Computed values

At the r²SCAN level, ErAsSe (space group Pnma) shows a reflectivity (450 nm) of 33 %, a reflectivity (550 nm) of 46 %, a reflectivity (633 nm) of 49 % and a reflectivity (650 nm) of 50 %.

According to r2SCAN+SOC, orthorhombic Cs4BrCl3 (space group Cmmm) has a valence-band spin splitting Δ_v of 0.00 meV, a VB spin-splitting coefficient α of 0.00 eV Å, a conduction-band spin splitting Δ_c of 0.00 meV and a conduction-band spin-splitting coefficient α of 0.00 eV Å.

According to r²SCAN, Y3Sc4S8 (space group C2/m) has an incompressibility of 88 GPa.

According to r2SCAN shifted to the HSE06 gap, Dy2ZrS5 (space group Pnma) (remark: 4f levels left out) has a calculated absorption edge offset above E_g of 0.49 eV, a direct optical absorption onset E_onset at 10 μm⁻¹ of 3.02 eV, a direct optical absorption coefficient α at λ = 589 nm of 0.098 per μm and an ideal PCE at 0.5 μm absorber thickness (direct transitions only) of 11.1 %.

According to r2SCAN+rVV10, orthorhombic Cs2Np2Se5 (space group Cmce) has a mean atomic volume of 30.7 Å^3/atom.

According to r²SCAN, TiAs2 (space group Pnnm) has a ħω_p of 1.70 eV, an rms electron group velocity at E_F of 3.40 ×10⁵ m/s, a product of resistivity and mean free path of 62.7 ×10⁻¹⁶ Ω m², a plasma frequency along the direction where it is lowest of 1.19 eV, a largest intraband plasma frequency of 2.14 eV and a ρ_0λ along the best axis of 43.3 ×10⁻¹⁶ Ω m².

At the r²SCAN level, orthorhombic Sr2Rh2Ir (space group Immm) shows a maximum sphere-projected spin moment of 0.53 Bohr magnetons.

At the r²SCAN level, monoclinic CsLaP4O12 (space group P21) shows a shear modulus of 24.6 GPa, a Young's modulus E of 62.6 GPa, a Poisson's ratio ν of 0.27, a D_calc of 3.28 g/cm³, a bulk modulus under hydrostatic loading of 45.1 GPa and a universal anisotropy of 0.27.

At the r2SCAN+rVV10 level, rhombohedral SnAsTe3 (space group R3m) shows a reflectivity (450 nm) of 70 %, a reflectivity (550 nm) of 62 %, a reflectivity (633 nm) of 63 % and a reflectivity (650 nm) of 63 %.

According to r2SCAN shifted to the HSE06 gap, rhombohedral sodium lanthanum titanate (space group R3) has a n_⊥c (λ = 589 nm) of 2.34 and a refractive index for 589 nm light polarised parallel to the c-axis of 2.29.

According to r²SCAN, Ba6Pd2Ag (space group P-31m) has a magnitude of C_Q(Pd) of 7.03 MHz, a highest nuclear quadrupole resonance frequency of palladium of 2.11 MHz, an electric field gradient V_zz at Ag of -0.21 ×10²¹ V/m² and a quadrupole asymmetry parameter for silver of 0.00.

According to r²SCAN, ScCuSi (space group P21/m) has an average net Bader charge per Sc atom of 1.55 e, an average net Bader charge per Cu atom of -0.43 e and an average net Bader charge per Si atom of -1.12 e.

According to r2SCAN+U, NaCrSi2O6 (space group C2/c) has a magnitude of C_Q(Cr) of 2.78 MHz, a highest nuclear quadrupole resonance frequency of chromium of 1.39 MHz, an electric field gradient V_zz at Si of -3.15 ×10²¹ V/m² and a quadrupole asymmetry parameter for silicon of 0.20.

According to r2SCAN+rVV10, TlZnInBr4 (space group P21/m) has a barycentre of the filled part of the In 5s band referenced to the valence band edge E_v of -2.05 eV, a number of electrons in occupied 5p states per In atom of 0.8, a number of electrons in occupied 4p states per Br atom of 5.5 and a barycentre of the filled part of the Br 4p band referenced to the valence band edge E_v of -2.08 eV.

At the r²SCAN level, trigonal La7Y2 (space group P-31m) shows a minimum lanthanum–yttrium bond distance d_min of 3.73 Å and a shortest La–La distance of 3.74 Å.

At the r2SCAN shifted to the HSE06 gap+SOC level, trigonal LiBiZnF6 (space group P-31c) shows a static index of refraction (electronic only) of 1.66, an electronic part of the relative permittivity (ε_el) of 2.75, a refractive index at 589 nm of 1.68, a birefringence in the long-wavelength limit of 0.012, a Δn(589 nm) of 0.013 and an Abbe value of 35.

At the r²SCAN level, tetragonal Y5Co2Bi (space group I4/mcm) shows a calculated E_g^SOC of 0.00 eV.

Experiment gives MgGa2Se4 (I-4) a band gap of 2.96 eV (defect chalcopyrite-like, tetragonal, powder, 300 K, UV-Vis-NIR diffuse reflectance). At the HSE level, defect chalcopyrite magnesium gallium selenide shows a calculated band gap of 2.97 eV.

At the r²SCAN level, triclinic Ag2HF3 (space group P-1) shows a formation energy from the elements of -1.31 eV/atom.

According to r²SCAN, hexagonal Ti4GeSbN2 (space group P-6m2) has a mean atomic volume of 13.7 Å^3/atom.

According to r²SCAN, rhombohedral Ag6RhF12 (space group R-3) has a stiffness matrix element C11 of 84.7 GPa, a stiffness matrix element C12 of 57.4 GPa, a stiffness matrix element C13 of 54.4 GPa, a stiffness matrix element C33 of 80.9 GPa, a stiffness matrix element C44 of 11.0 GPa and a stiffness matrix element C14 of 0.5 GPa.

At the r2SCAN+U level, rhombohedral PbPuF6 (space group R-3m) shows a mean atomic volume of 24.5 Å^3/atom.

At the HSE level, rhombohedral Na2TlPuBr6 (space group R3) shows a calculated E_g^dir of 3.32 eV.

At the HSE level, CsKHgF6 (space group P3m1) shows a calculated E_g^dir of 2.57 eV and a calculated E_g^SOC of 2.46 eV.

According to r2SCAN+rVV10, monoclinic K3Y2CrSe6 (space group C2/m) has a total magnetic moment per atom of 0.25 μB per atom.

Measurements on HgSe (F-43m) find a band gap of 0.0 eV (zero-gap material). According to HSE, HgSe (space group Pmmn) has a calculated E_g^dir of 0.45 eV, a calculated E_g^SOC of 0.40 eV and a calculated smallest direct gap including spin–orbit coupling (SOC) of 0.40 eV.

According to r²SCAN, orthorhombic MgIrB4 (space group Pbam) has an electronic DOS at the Fermi energy of 0.11 per eV per atom.

At the r²SCAN level, monoclinic La3Ni4Zn2 (space group C2/m) shows a number of electrons in occupied 3d states per Zn atom of 9.9 and a barycentre of the filled part of the Zn 3d band referenced to the Fermi energy of -7.27 eV.

According to r²SCAN, tetragonal Zr4Ru (space group I4/m) has a mean atomic volume of 20.7 Å^3/atom.

According to r²SCAN, Pd4PtInGe (space group P4/mmm) has an incompressibility of 170 GPa.

According to r2SCAN+rVV10 shifted to the HSE06 gap, triclinic C9H9ClN4O (space group P-1) has a direct optical absorption onset E_onset at 1 μm⁻¹ of 4.47 eV, a calculated absorption edge offset above E_g of 0.02 eV, a direct optical absorption onset E_onset at 10 μm⁻¹ of 4.53 eV, a direct optical absorption coefficient α at λ = 589 nm of 0.00 per μm and an ideal PCE at 0.5 μm absorber thickness (direct transitions only) of 0.0 %.

At the r²SCAN level, tetragonal Pd5GaP (space group P4/mmm) shows a number of electrons in occupied 4d states per Pd atom of 9.2, a barycentre of the filled part of the Pd 4d band referenced to the Fermi energy of -3.33 eV, a number of electrons in occupied 4s states per Ga atom of 1.2, a barycentre of the filled part of the Ga 4s band referenced to the Fermi energy of -6.72 eV, a number of electrons in occupied 4p states per Ga atom of 2.0 and a barycentre of the filled part of the Ga 4p band referenced to the Fermi energy of -4.02 eV.